DFT results

| compound | space group | theory | result | experimental value |
|---|---|---|---|---|
| Pd1 Se2 | Pa-3, cubic | PET-MAD-S 1.6 (machine-learned potential) | volume 20.5 Å³/atom | Pd1 Se2 (Pbca): volume = 21.20 Å³/atom (diffraction) |
| Mo1 N4 Sc3 | P2/c, monoclinic | GGA-PBEsol | energy of formation -1.75 eV/atom | - |